DFT results

Compound  Symmetry  System  lab value  Theory  Remark  Result
cubic MnZrF6  Fm-3m  -  -  PBE0  -  largest single-site spin moment (m_max) 4.488 Bohr magnetons
MnZn2CoSe4  No. 111  +1.5% strain applied along the [001] axis  -  SCAN  -  largest single-site spin moment (m_max) 4.270 Bohr magnetons
Na2NiO2  No. 164  -  -  DFT (PBEsol)  -  largest single-site spin moment (m_max) 1.012 Bohr magnetons
MnZn3Te4  P-42m  +0.8% biaxial strain in the (110) plane  -  r2SCAN+rVV10  -  largest single-site spin moment (m_max) 4.519 Bohr magnetons
Li2CrOF5  No. 8  -  -  MVS  -  largest single-site spin moment (m_max) 1.226 Bohr magnetons
Ba2IrZnO6  No. 225  P = 6 GPa  -  HSE06 hybrid DFT  not the ground state  largest single-site spin moment (m_max) 1.384 Bohr magnetons
RuNO2F6  Cmmm  at 6 GPa  -  r2SCAN+D3(BJ)  -  largest single-site spin moment (m_max) 1.799 Bohr magnetons
AgScMnCl6  No. 149  in the KScMnCl6 lattice  -  r2SCAN+rVV10  -  largest single-site spin moment (m_max) 4.595 Bohr magnetons
PdRuF6  R-3  +0.5% biaxial strain in the (0001) plane  -  HSE06 hybrid DFT  -  largest single-site spin moment (m_max) 1.720 Bohr magnetons
monoclinic wolframite-type CuWO4  P2/c  +3% biaxial strain in the (010) plane  unstrained CuWO4 (P-1): ordered moment 0.67 μB (for Cu)  OFR2  not the ground state  largest single-site spin moment (m_max) 0.631 Bohr magnetons
Ba2OsBiO6  No. 148  +1.5% strain applied along the [1-100] axis  -  SOGGA  not the ground state  largest single-site spin moment (m_max) 1.974 Bohr magnetons; E_strained − E_unstrained 0.428 meV per atom; uniaxial stress (tension positive) 1.320 GPa
NiV2O6 (nickel(II) metavanadate)  No. 12  -  -  PBEsol+U  -  largest single-site spin moment (m_max) 1.775 Bohr magnetons
GdGaO3  R-3c  -  -  HSE06 hybrid DFT  -  largest single-site spin moment (m_max) 6.934 Bohr magnetons
Ba2CrSbO6  No. 225  (111) biaxial strain, ε_∥ = +1.5%, ε_⊥ = 0  -  HSE06 hybrid DFT  -  largest single-site spin moment (m_max) 2.648 Bohr magnetons; E_strained − E_unstrained 7.119 meV per atom; direction-averaged in-plane stress σ_ip (positive for tension) 5.650 GPa
SrFe2O6  No. 162  in the SrRu2O6 lattice  -  PBEsol0  -  largest single-site spin moment (m_max) 2.967 Bohr magnetons
zircon-type gadolinium(III) arsenate  -  -  -  HSE06 hybrid DFT  -  largest single-site spin moment (m_max) 6.949 Bohr magnetons
MnGe2I6  No. 12  -  -  HSE06 hybrid DFT  -  largest single-site spin moment (m_max) 4.538 Bohr magnetons
ErLuV2O8  I-4  -  -  PBEsol+SOC  -  largest single-site spin moment (m_max) 2.737 Bohr magnetons; maximum absolute site-resolved orbital moment m_orb 3.293 Bohr magnetons
Mn2RuC6As6  No. 162  -  -  DFT (PBEsol)  doubtful: two programs disagree under PBEsol  largest single-site spin moment (m_max) 3.951 Bohr magnetons
LiCo2GaO4  No. 121  -  -  DFT (PBEsol)  -  largest single-site spin moment (m_max) 2.147 Bohr magnetons
Mn2CoAl  No. 216  under +1.5% shear between [110] and [001]  -  WC  doubtful: the run may have ended in a false, metastable or unconverged electronic or spin state  largest single-site spin moment (m_max) 3.202 Bohr magnetons
Ba2LaRuO6  R-3  +2% uniaxial strain along [0001], other dimensions held  unstrained Ba2LaRuO6 (P-1): ordered moment 1.96 μB (powder, for Ru, neutron diffraction)  mBJ  not the ground state  largest single-site spin moment (m_max) 2.119 Bohr magnetons
CuSiS3  No. 12  -  -  HSE06 hybrid DFT  -  largest single-site spin moment (m_max) 0.465 Bohr magnetons
CuSiO3 (copper(II) metasilicate)  No. 51  -3% strain applied along the [010] axis  -  rev-vdW-DF2+U  not the ground state  largest single-site spin moment (m_max) 0.719 Bohr magnetons
Cs2KMoF6  No. 225  -  -  r2SCAN meta-GGA  -  largest single-site spin moment (m_max) 1.972 Bohr magnetons
InGeCrF6  No. 143  -  -  LDA+U+SOC  -  largest single-site spin moment (m_max) 2.952 Bohr magnetons; maximum absolute site-resolved orbital moment m_orb 0.050 Bohr magnetons
PtNi3O6  No. 146  (0001) in-plane biaxial strain of +3%  -  AM05  -  largest single-site spin moment (m_max) 1.254 Bohr magnetons
α-oxygen  -  -  -  DFT-LDA  -  largest single-site spin moment (m_max) 1.000 Bohr magnetons
Ba2RuAlO6  No. 225  under +4.5% shear between [110] and [001]  -  v2-sregTM  not the ground state  largest single-site spin moment (m_max) 1.825 Bohr magnetons
Bi2CrAlO6  No. 146  -  -  AM05  -  largest single-site spin moment (m_max) 2.720 Bohr magnetons
CaNi4O8  No. 166  -  -  mBEEF  -  largest single-site spin moment (m_max) 1.632 Bohr magnetons
Ge2NiF6  P-3  -  -  rVV10  -  largest single-site spin moment (m_max) 1.695 Bohr magnetons